Simulation summary

GeSn (space group Pmma, #51), at the lattice parameters of SiSn; LDA; calculated band gap: 0.00 eV
Tl2BaSn2Te4 (space group C2/m); r2SCAN+SOC (remark: doubtful); electron effective mass: 0.25 m_e
BaSrBiI (barium strontium bismuth iodide) (space group R3m, #160); HISS; bulk modulus: 21 GPa
La6Ge2SeS3 (space group C2); r²SCAN; density of states within about 0.4 eV of the Fermi level: 0.346 states/eV per atom; highest zone-centre vibration of the computed cell: 230.5 cm⁻¹; energy of mixing from La3GeSe2 and La3GeS2 in the Immm structure: 2.758 meV/atom
intermetallic CoNi$_2$Cu$_3$Sn$_6$ (space group R$\bar{3}$, #148); rVV10; density of states within about 0.4 eV of the Fermi level: 0.512 states/eV per atom
intermetallic MgTa$_2$Sn (space group P4/mmm, #123), at the lattice parameters of MgZr$_2$Sn; PBEsol; resistivity at 300 K: 27.3 μΩ cm
intermetallic Co$_2$NiSn$_2$ (space group R3m, #160); AM05 (remark: doubtful: it includes the strain energy of another functional's geometry); formation energy: 0.07 eV/atom
La$_2$ZnSi (lanthanum zinc silicide) (space group Amm2, #38), at the lattice parameters of La$_2$AlSi; HSE12; density of states within about 0.2 eV of the Fermi level: 0.591 states/eV per atom; mean Fermi velocity: 2.639 10⁵ m/s
CaZnGe (space group P4/nmm); r²SCAN; volume: 21.0 Å³/atom
Nb4InGeN2 (space group P-6m2); r²SCAN; volume: 14.9 Å³/atom
GaAl$_5$N$_6$ (gallium aluminum nitride) (space group P3m1, #156), uniaxial [0001] strain of -3%; r²SCAN; lowest optical phonon at the zone centre (negative if imaginary): 100.5 cm⁻¹; mean lattice thermal conductivity at 300 K: 148.3 W/(m K); lattice thermal conductivity across the c axis at 300 K: 189.5 W/(m K); mean lattice thermal conductivity at 300 K with a single isotope of each element: 153.7 W/(m K)
RbLi2VO4 (space group I-42m); BLYP; mean electronic relative permittivity: 3.139; long-wavelength refractive index (mean over directions): 1.772; birefringence (extraordinary less ordinary index): 0.042
W3Nb2MoRu3Ni3 (space group P-1); HSE06; formation energy: -0.03 eV/atom
TaCr (space group Pm-3m); PBEsol; formation energy: -0.02 eV/atom
AgMgRhH$_6$ (silver magnesium rhodium hydride) (space group F$\bar{4}$3m, #216); PBEsol; hole mass (harmonic mean over directions): 0.769 m_e; shear modulus (Hill average): 19.24 GPa; Young's modulus (Hill average): 53.37 GPa; elastic constant C11: 105.9 GPa; elastic constant C12: 64.85 GPa
Cd$_4$PbS$_4$Se (space group R3m, #160); PET-MAD-S 1.6 (machine-learned potential); formation energy: -0.73 eV/atom
InGaSSe (space group P3m1, #156), +1.5% equibiaxial strain in (0001); rev-vdW-DF2; energy relative to the unstrained cell: 2.600 meV/atom; mean in-plane stress, positive in tension: 1.173 GPa
Si6CSn2Ge3 (space group C2), +1.6% biaxial strain in the (001) plane; PBEsol; energy relative to the unstrained cell: 5.204 meV/atom; mean in-plane stress, positive in tension: 2.502 GPa
intermetallic Ru$_2$CoAl$_3$ (space group P4/mmm, #123); PET-OMat-S (machine-learned potential); volume: 13.0 Å³/atom
wolframite-type InTaO$_4$; r2SCAN+rVV10; calculated band gap: 4.23 eV
Cu$_2$Ga$_2$STe$_3$ (space group C2, #5), [100], [010] shear strain component = +1.8%; PBEsol; energy relative to the unstrained cell: 0.993 meV/atom; shear stress: 0.725 GPa
Cd$_3$Mg$_2$Se$_2$Te$_3$ (space group R3m, #160); PBEsol; volume: 31.2 Å³/atom
intermetallic TaW$_2$Mo (space group Immm, #71); HISS; calculated band gap: 0.00 eV
ScBiSbInO$_6$ (space group R3, #146), under an applied pressure of 2 GPa; DD-r2SCANH; calculated smallest direct gap: 4.940 eV
CaInFeF$_6$ (calcium indium iron fluoride) (space group P3m1, #156); HSE06; magnetic moment: 0.56 μB/atom
AuAs (gold arsenide) (space group P$\bar{3}$m1, #164), at the lattice parameters of PtAs; HSE12s; density of states within about 0.2 eV of the Fermi level: 0.320 states/eV per atom; mean Fermi velocity: 9.813 10⁵ m/s
ST12 Ge; PBEsol (remark: without LO-TO splitting); highest zone-center phonon: 283 cm-1 [expt.: Ge (diamond, Fd-3m): highest zone-centre phonon 300.7 cm⁻¹ (single crystal, 298 K, Raman scattering)]
Al$_6$GaSb$_3$As$_4$ (space group R3m, #160); r2SCAN+SOC; calculated band gap: 0.16 eV
cubic SrF$_2$; PET-OMAD-S (machine-learned potential); mean lattice thermal conductivity at 300 K: 7.442 W/(m K); mean lattice thermal conductivity at 300 K with a single isotope of each element: 7.452 W/(m K) [expt.: thermal conductivity 9.9 W/(m K) (295 K)]
CsLiTe (space group P-6m2); PBEsol; bulk modulus: 18 GPa
Mg4Pt3AuGa2 (space group C2), +3% biaxial strain in the (001) plane; PBEsol; density of states within about 0.2 eV of the Fermi level: 0.305 states/eV per atom; energy relative to the unstrained cell: 16.11 meV/atom; mean in-plane stress, positive in tension: 4.723 GPa
SrMgGa2 (space group Fm-3m); TPSS; volume: 23.5 Å³/atom